CuInPbTe3Se [P1] / SCAN+rVV10 (remark: doubtful: it includes the strain energy of another functional's geometry) / ΔEf -0.2 eV atom⁻¹
ScGaWO6 [P-31c] / PET-OMat-S (machine-learned potential) / largest normal-mode wavenumber at the simulation cell's Brillouin-zone center 768.1 1/cm
Re2CoAl3 [P4/mmm] / MVS / computed energy band gap 0.0 eV
Y2O2Se [P-3m1], -2% uniaxial strain along [11-20] / ωB97X / computed energy band gap 7.7 eV
zinc oxide [F-43m] / DFT-PBEsol / V/N 12 Å³ per atom [experiment: ZnO (P63mc): volume 11.90 Å³/atom (293 K, diffraction)]
BiIn3Te6 [R3m] / rVV10 / D(E) averaged from about 0.2 eV below to about 0.2 eV above EF 0.306 states/eV per atom
LaGd2In [P4/mmm] / DFT-PBEsol (remark: not the ground state) / calculated density 8.071 g/cc / average nearest-neighbor distance 3.329 angstrom / length of lattice vector a 3.593 angstrom / c 9.058 angstrom / ⟨d⟩ from the Gd site to its 13 NNs 3.514 angstrom
HfCo2Al [I4/mmm] / mBEEF / net spin moment 0.2 μB/atom [experiment: HfCo2Al (Fm-3m): saturation moment per atom 0.203 μB (at 4.2 or 5 K)]
LaIr [C2/m] / DFT (r2SCAN) / V/N 31 Å³ per atom
Cu7Ag [Fm-3m] / HSE12s / V/N 13 Å³ per atom
Mn2OSe [I-42d] / hybrid DFT (HSE06) (remark: not the ground state) / harmonic mean of the directional hole effective masses 0.463 m_e / highest spin moment of any atom 4.304 μB
NbSe3S8 [C2] / rVV10 / ΔEf -0.1 eV atom⁻¹
IrPtGe [F-43m] / DFT (r2SCAN) / lowest ω_opt(Γ) (< 0 if imaginary) 165.7 1/cm
CsRb5Au2Br4 [C2/m], -1.5% biaxial strain in the (001) plane / DFT (r2SCAN) / length of lattice vector a 8.431 angstrom / cell length b 14.69 angstrom / c 8.680 angstrom / calculated density 4.157 g/cc / average nearest-neighbor distance 3.433 angstrom / shortest Rb–X distance (X in the first shell) 3.410 angstrom
GaAlN2 [P3m1], at 9 GPa / HSE06@PBE / computed energy band gap 4.6 eV
CsK2AsO4 [I-42m], at 5 GPa / DFT (LDA) / V/N 17 Å³ per atom
Zr2NbIr2 [Immm] / DFT-PBEsol / bulk modulus B 194 GPa
K2RbYI6 [R3] / DD-RSH-CAM / computed energy band gap 6.3 eV
D022 NbPd3 [I4/mmm], +5.4% shear strain between [110] and [001] / revTPSS / D(E) averaged from about 0.2 eV below to about 0.2 eV above EF 0.463 states/eV per atom / ⟨vF⟩ 4.560 10⁵ m/s
K2TaRuO6 [Fm-3m] / TM (remark: not the ground state; doubtful) / ΔEf -2.0 eV atom⁻¹
LaCuAl3 [I4mm], on the lattice of LaAuAl3 / hybrid DFT (HSE06) / D(E) averaged from about 0.2 eV below to about 0.2 eV above EF 0.237 states/eV per atom
cesium hexafluoroaurate [R-3], -3% biaxial strain in the (10-10) plane, other dimensions held / hybrid DFT (HSE06) / computed direct band gap 4.506 eV
Sr2ScNbO6 [R-3] / hybrid DFT (HSE06) (remark: without LO-TO splitting) / highest optical phonon frequency at Γ 836 1/cm
In3GaAl2As6 [P-4m2] / hybrid DFT (HSE06) / computed energy band gap 1.2 eV
Co3Si [P6_3/mmc], +2% biaxial strain in the (10-10) plane / PET-MAD-S 1.6 (machine-learned potential) / lowest ω_opt(Γ) (< 0 if imaginary) 57.57 1/cm
Ti6PdPt [Pm-3] / DFT-PBEsol / V/N 16 Å³ per atom
Hf2NbV5S12 [P1], +2.4% biaxial strain in the (001) plane / hybrid DFT (HSE06) / length of lattice vector a 7.769 angstrom / cell length b 7.778 angstrom / c 7.626 angstrom / calculated density 4.404 g/cc / average nearest-neighbor distance 2.349 angstrom / shortest Nb–X distance (X in the first shell) 2.376 angstrom
K3RbCl4F4 [Amm2] / HSE03 (remark: doubtful) / harmonic mean of the directional hole effective masses 3.484 m_e
MgLa2FeSe6 [R-3] / hybrid DFT (HSE06) / D(E) averaged from about 0.2 eV below to about 0.2 eV above EF 0.183 states/eV per atom / spin polarization near the Fermi level -17.37 % / highest spin moment of any atom 1.426 μB
LaHfRh2 [P4/mmm] / PET-OMat-S (machine-learned potential) / V/N 20 Å³ per atom
Cu2ZrS3 [C2/m] / hybrid DFT (HSE06) / ⟨d⟩ from the Zr site to its 9 NNs 2.711 angstrom
silicon phosphide [R3m], +3% uniaxial strain along [1-100] / r2SCAN+D3(BJ) / V/N 21 Å³ per atom [experiment: unstrained SiP (Cmc21): volume 20.64 Å³/atom (293 K, diffraction)]